hybrid DFT (HSE06) predicts that AgPbSF in P63mc has a calculated smallest valence-to-conduction band separation at the same k-point of 1.66 eV.
an optimally tuned hybrid (PBE-based) gives tetragonal Tc2TlNaO8 in I-4, tetragonal a tuned short-range exact-exchange mixing parameter of 47.5 % and a position variance ⟨r²⟩ − ⟨r⟩² of the tuning Wannier function of 4.67 Å².
DFT (r2SCAN) predicts that BaTiWO6 in P321 has a net spin moment of 0.00 μ_B/atom.
DFT (PBE) gives orthorhombic Cr2TiSi6 in C222, orthorhombic a net spin moment of 0.00 μ_B/atom.
PBE, from the elastic constants gives tetragonal IrThSi in I41md, tetragonal a v_L (polycrystal) of 3.99 km/s, a v_t (polycrystal) of 1.62 km/s and an elastic Debye temperature of 197 K.
r2SCAN+rVV10 predicts that monoclinic BeCs2SiO4 in Cm, monoclinic has a bulk elastic modulus of 46 GPa.
DFT (r2SCAN) gives Hf2Os3P in P63/mmc a calculated energy gap of 0.00 eV.
DFT (r2SCAN) gives rhombohedral La2NH3 in R3m, rhombohedral a net spin moment of 0.00 μ_B/atom.
DFT (r2SCAN) predicts that monoclinic ReTiLaNaO6 in P21, monoclinic has a net spin moment of 0.00 μ_B/atom.
r2SCAN0 gives K3AlF6 in I4/m a V/N of 15.2 Å³/atom.
a fit to the RPA's screening (on r2SCAN's bands) gives tetragonal ZrSiO4 in I41/amd, tetragonal a range-separation parameter of 1.46 Å⁻¹.
DFT (r2SCAN) gives LaCo2AsN in Cmcm a mass density of 7.85 g/cm³, a cohesive energy of 4.95 eV/atom and a density of states at the Fermi energy of 0.53 per eV per atom.
DFT (PBE) gives tetragonal BeCN2 in I-42d, tetragonal a ΔE_f of -0.42 eV/atom.
DFT (r2SCAN) gives tetragonal CuBaSF in P4/nmm, tetragonal a V/N of 19.0 Å³/atom.
DFT (r2SCAN) gives orthorhombic Mn3Li2N3 in Pmmn, orthorhombic a ΔE_f of -0.49 eV/atom.
DFT (PBE) gives tetragonal Al2Dy3 in P42/mnm, tetragonal (no spin) a V/N of 25.7 Å³/atom.
hybrid DFT (HSE06) gives BaSrF4 in P4mm a calculated smallest valence-to-conduction band separation at the same k-point of 8.60 eV.
r2SCAN+rVV10 predicts that rhombohedral Sn2KCsI6 in R3, rhombohedral has a ΔE_f of -1.00 eV/atom.
DFT (r2SCAN) predicts that cubic PbRa3O in Pm-3m, cubic has a ΔE_f of -1.41 eV/atom.
As measured, CoPb2TeO6 (P21/c) has an ordered moment of 2.43 μB (for Co, at 5 K, by neutron diffraction, on a powder). r2SCAN+U predicts that rhombohedral CoPb2TeO6 in R-3, rhombohedral has a site magnetic moment (max.) of 2.63 μB, a volume magnetization μ_0M of 0.00 T and an energy of the lowest non-ferromagnetic order relative to the ferromagnetic state of -14 meV per magnetic atom.
As measured, BPO4 (I-4) has a density of 2.81 g/cm³. r2SCAN+rVV10 gives cristobalite-like BPO4 a mass density of 2.85 g/cm³, a formation energy ΔE_cp relative to the most competing phases of -182 meV per atom and a cohesive energy of 6.06 eV/atom.
As measured, CoSb3 (Im-3) has a volume of 23.69 Å³/atom (diffraction). DFT (r2SCAN) gives CoSb3 skutterudite a V/N of 23.2 Å³/atom.
hybrid DFT (HSE06) predicts that tetragonal WCdBa2O6 in I4/m, tetragonal has a calculated energy gap of 4.70 eV.
DFT (PBE) predicts that trigonal MgAs2O6 in P-31m, trigonal has a V/N of 10.4 Å³/atom.
DFT (r2SCAN) gives monoclinic PbCaK2O4 in C2/m, monoclinic a ΔE for O2 release of 2.95 eV per molecule and a first-stage gravimetric O2 release capacity of 4.1 %.
the Hubbard-I limit (on PBEsol, with multiplets scaled to measurement) predicts that EuZnGaO4 in R3m has an energy to transfer an electron from the filled bands into the 4f shell of 3.37 eV and a mean lanthanide oxidation state in the Hubbard-I limit of 3.
r2SCAN+rVV10 predicts that Ag4Cr5S10 in C2/m has a site magnetic moment (max.) of 2.63 μB, a volume magnetization μ_0M of 0.26 T, an abs((N_↑ − N_↓)/(N_↑ + N_↓)) at E_F of 99 % and an energy of the lowest non-ferromagnetic order relative to the ferromagnetic state of -5 meV per magnetic atom.
DFT (r2SCAN) gives orthorhombic CoWGe in Pnma, orthorhombic a site magnetic moment (max.) of 0.52 μB, a volume magnetization μ_0M of 0.13 T, an abs((N_↑ − N_↓)/(N_↑ + N_↓)) at E_F of 2 % and an energy of the lowest non-ferromagnetic order relative to the ferromagnetic state of 0.0 meV per magnetic atom.
r2SCAN+rVV10 predicts that NaCl-type HoS has a ΔE_f of -2.29 eV/atom.
DFT (r2SCAN) gives tetragonal Ga2Cu2La in I4/mmm, tetragonal a mass density of 7.32 g/cm³, a formation energy ΔE_cp relative to the most competing phases of 15 meV per atom, a cohesive energy of 3.96 eV/atom and a density of states at the Fermi energy of 0.54 per eV per atom.
DFT (r2SCAN) gives monoclinic MgCaF4 in C2/c, monoclinic a mass density of 3.18 g/cm³, a formation energy ΔE_cp relative to the most competing phases of 36 meV per atom and a cohesive energy of 5.22 eV/atom.
hybrid DFT (HSE06) predicts that orthorhombic CaLiSb in Pnma, orthorhombic has a calculated energy gap of 1.22 eV.